DFT results

formula & space group & system & expt. & theory & remark & result \\
\hline
Ba3Rh4Ge16 & #139 & - & - & r2SCAN+rVV10 & - & bulk elastic modulus 90 GPa \\
K3AuTe & #62 & - & - & r²SCAN & - & modulus of rigidity 7 GPa; Young modulus 19 GPa \\
Hf5ZrN3 & #12 & - & - & r²SCAN & - & formation energy -1.35 eV atom⁻¹ \\
Cd(C4H3O2N2)Cl·H2O & #14 & - & - & r2SCAN+rVV10 & - & total magnetic moment per atom 0.00 Bohr magnetons per atom \\
PuIn5 & Cmmm & - & - & r²SCAN & - & mean atomic volume 25.5 Å3/atom \\
CaCoTi(PO4)3 & #161 & - & - & r2SCAN+U & - & largest local moment 3.07 Bohr magnetons; J_s 0.00 T; energy of the lowest non-ferromagnetic order relative to the ferromagnetic state -30 meV per magnetic atom \\
Ti3Se4 & #176 & - & - & r²SCAN & - & total magnetic moment per atom 0.01 Bohr magnetons per atom \\
YNiIn2 & #63 & - & volume 20.52 Å³/atom (diffraction) & r²SCAN & - & mean atomic volume 20.6 Å3/atom \\
TaMo3B2C2 & #38 & - & - & r²SCAN & - & bulk elastic modulus 331 GPa \\
TiCo2B4 (112) & #71 & - & - & RPBE & - & non-dissociative H2 adsorption energy with the RPBE functional -0.16 eV \\
Zr3Sn4Sb2 & #5 & - & - & r²SCAN & - & lowest formation energy of an A_B + B_A antisite defect pair -0.01 eV \\
zircon-type LuVO4 & I41/amd & - & linear thermal expansion coefficient 6.34 10⁻⁶/K (zircon, 298 to 1273 K, average over axes, high-temperature XRD) & r²SCAN & - & direction-averaged CLTE at 300 K (full QHA with r2SCAN) 3.9 ppm/K; fraction of the positive contribution to thermal expansion canceled by modes with negative Grüneisen parameters at 300 K (r2SCAN) 24 %; min. directional CLTE (r2SCAN, 300 K) 1.2 ppm/K; largest principal thermal expansion coefficient at 300 K calculated with r2SCAN 9.0 ppm/K \\
La2GdO3 & #164 & compare: mixture & - & BEEF-vdW against the same mixture relaxed again & - & formation energy from competing phases (BEEF-vdW) 48 meV atom⁻¹ \\
Li2Ag6Al (110) & #136 & - & - & r²SCAN & - & surface formation energy 0.97 J/m² \\
TiTa6W5 (100) & #71 & - & - & r²SCAN & - & workfunction 4.80 eV \\
FeZn2 (001) & #63 & - & - & r²SCAN & - & surface formation energy 1.38 J/m² \\
ScIn3O6 & #206 & - & - & r²SCAN & - & total magnetic moment per atom 0.00 Bohr magnetons per atom \\
GaV3O9 & #15 & - & - & r²SCAN & - & total magnetic moment per atom 0.00 Bohr magnetons per atom \\
GaAlTe3 & Cc & (010) surface & - & RPBE & relaxed again to a volume 12% larger than its try's & RPBE adsorption energy of H 0.49 eV \\
Ag2MgSiS4 & Pc & (011) surface & - & r2SCAN+rVV10 & perhaps lowered by a distortion & surface formation energy 0.49 J/m² \\
Gd2WO6 & #19 & Mg_i & - & r2SCAN+U & - & single-atom magnesium binding energy in the host 0.56 eV; intercalation voltage for one added Mg atom 0.28 V; volume change on inserting one Mg atom 6.7 Å³; ΔM_tot of the cell on adding one Mg atom 0.00 Bohr magnetons \\
Tl3LaO6 (10-3) & #11 & - & - & r²SCAN & - & surface formation energy 0.79 J/m² \\
Ag16Be8Sn8Te32Cl & Cm & no spin & - & r2SCAN+rVV10 & - & mean atomic volume 29.7 Å3/atom \\
SrAg4In8 (100) & #139 & - & - & r²SCAN & - & E_ads(H) from r2SCAN -0.088 eV; E_ads of CO (r2SCAN) -0.46 eV; r2SCAN adsorption energy of H relative to that of CO 0.37 eV \\
Sc2HfN & #71 & - & - & r²SCAN & - & total magnetic moment per atom 0.00 Bohr magnetons per atom \\
AuSc7Mo12O48 & P1 & - & - & HSE06 & - & computed band gap 2.15 eV \\
AlSiCN & #156 & - & - & the study of doping limits (r2SCAN+rVV10, against HSE06's band edges) & - & n-type dopability limit below the conduction-band minimum (CBM) 0.70 eV; p-type doping limit relative to the valence band maximum 0.71 eV; larger of the n-type and p-type doping limits 0.71 eV \\
B1 chromium(III) nitride & - & - & - & HSE06 & - & computed smallest direct gap 1.87 eV \\
LiSmS2 & I41/amd & (001) surface & - & r²SCAN & - & surface formation energy 0.51 J/m² \\
Sr2Mg7 & #166 & - & - & r²SCAN & - & bulk elastic modulus 30 GPa \\
Sr2Zn3O5 & Amm2 & - & - & HSE06 & - & computed band gap 3.50 eV \\
NiC6ON2H4Cl2 & P2/c & - & - & r2SCAN+rVV10 & - & elongation of the Wulff shape 1.26; flatness of the minimum-surface-energy crystal shape 1.32; dominant facet family's share of the equilibrium crystal shape (ECS) area 28 %; Wulff-averaged surface energy 0.25 J/m²; 5 nm particle formation energy -0.119 eV atom⁻¹; sphericity of the Wulff shape 0.91 \\